First-principles data

Ti3SnB [Pm-3m, No. 221] was studied in DFT-r2SCAN, where its theoretical density equals 5.69 g/cc, its cohesive energy Ec equals 5.23 eV per atom and its electronic DOS g(EF) equals 0.637 per eV per atom.
Within r2SCAN+rVV10, LaGeBi [Cmcm, No. 63] is found to have a volume of 28.3 Å³/atom.
Interstitial Cu in Hg2SnSiP4 [I-4] was studied in DFT-r2SCAN, where its lattice volume expansion due to a single copper interstitial equals 20.4 Å^3 and its change in total magnetization of the cell upon insertion of one Cu atom equals 0.00 Bohr magnetons.
Bi3VO7 [P-1, No. 2] was studied in DFT-r2SCAN, where its theoretical density equals 7.63 g/cc, its ΔE vs. competing phases equals -18 meV atom⁻¹ and its cohesive energy Ec equals 4.62 eV per atom.
Within DFT-r2SCAN, Sc2NH [P3m1] (remark: the magnetic order is undecided) is found to have a highest magnetic moment on any atom of 0.13 Bohr magnetons, a magnetisation μ0M of 0.16 T and a magnitude of the spin polarization at the Fermi level of 12 %.
Within DFT-r2SCAN, Sr3MoN4 [Pbca, No. 61] is found to have an elongation of the Wulff shape of 1.15, a flatness of the equilibrium crystal habit of 1.137, an area fraction of the dominant facet family in the Wulff shape of 49 %, a ⟨γ⟩_Wulff of 0.82 J/m^2, an E_f of a 5 nm nanoparticle of -0.991 eV per atom and a sphericity (Wulff construction) of 0.87.
Within DFT-r2SCAN, Nb3S4 [P63/m, No. 176] is found to have a theoretical density of 4.95 g/cc, a ΔE vs. competing phases of -21 meV atom⁻¹, a cohesive energy Ec of 5.73 eV per atom and an electronic DOS g(EF) of 0.48 per eV per atom.
NdPd2Ge [Pnma] was studied in DFT-r2SCAN, where its modulus of rigidity (G) equals 37 GPa and its modulus of elasticity in tension equals 102 GPa.
Within RPBE, a (10-3)-oriented surface of YTa3N6 [P21/m, No. 11] (slab: large) is found to have a CO adsorption energy (RPBE) of -0.33 eV.
NaUCl6 [R3, No. 146] was studied in r2SCAN+rVV10, where its theoretical density equals 3.40 g/cc, its ΔE vs. competing phases equals -35 meV atom⁻¹ and its cohesive energy Ec equals 3.93 eV per atom.
AcAlO3 [Pm-3m, No. 221] was studied in DFT-HSE06, where its calculated minimum vertical gap between the valence and conduction bands equals 5.60 eV, its theoretical density equals 8.79 g/cc and its ΔE vs. competing phases equals -96 meV atom⁻¹.
Within r2SCAN+rVV10, CdIn2SnAs4 [I-42m, No. 121] is found to have a calculated VBM–CBM gap of 0.00 eV.
ReHg8As7P8 [P1] was studied in r2SCAN+rVV10, where its theoretical density equals 7.52 g/cc, its ΔE vs. competing phases equals 212 meV atom⁻¹ and its cohesive energy Ec equals 2.53 eV per atom.
A (001)-oriented surface of Sc4Mg3Cu [P4/mmm, No. 123] was studied in DFT-PBEsol, where its surface energy equals 1.03 J/m^2.
Within band alignment (HSE06, as a correction to r2SCAN+rVV10), a (0001)-oriented surface of MoSeS [P-3m1, No. 164] (remark: edges about 0.8 eV deeper on a face of like energy) is found to have a CBM energy above the H⁺/H₂ level at pH 7 (HSE06) of 0.34 eV, an OER driving force of photogenerated holes at pH 7 from HSE06 of -0.56 eV and a min(HER margin, OER margin) at pH = 7 (HSE06, most stable surface) of -0.56 eV.
Cu2BeSnS4 [I-4, No. 82] was studied in r2SCAN+rVV10, where its total magnetic moment per atom equals 0.00 μB/atom.
Mg2Ge2As3P [C2, No. 5] was studied in DFT-HSE06, where its hole Fermi surface complexity factor (HSE06) equals 0.9, its HSE06 hole effective mass along the lightest direction equals 0.24 m_0, its largest principal hole effective mass (HSE06) equals 0.54 m_0, its HSE06 minimum direct VB1–VB2 splitting near the VBM equals 0.15 eV, its assured Nv*K* for holes (HSE06) equals 0.9 and its assured hole density-of-states effective mass (HSE06) equals 0.35 m_0.
Within DFT-r2SCAN, a (0001)-oriented surface of Zr3C [R-3m, No. 166] is found to have a r²SCAN adsorption energy of H of -1.50 eV.
Within r2SCAN+rVV10, CdIn4Bi4S [R3m] is found to have a calculated VBM–CBM gap of 0.00 eV.
Er2RuZn3 [R-3m, No. 166] was studied in DFT-r2SCAN, where its modulus of rigidity (G) equals 52 GPa and its modulus of elasticity in tension equals 133 GPa.
Th3N4 [R-3m] was studied in DFT-HSE06, where its calculated minimum vertical gap between the valence and conduction bands equals 2.86 eV and its calculated band gap including spin-orbit coupling equals 2.28 eV. In the lab, it shows a band gap of 1.7 eV.
Ag2GaAlSe4 [I-4, No. 82] was studied in HSE06+D3, where its total magnetic moment per atom equals 0.00 μB/atom.
A (0001)-oriented surface of ScFeCo2 [R-3m, No. 166] was studied in DFT-r2SCAN, where its work function Φ equals 3.14 eV.
Sc2InN [P63/mmc, No. 194] was studied in DFT-PBEsol, where its compression modulus equals 108 GPa.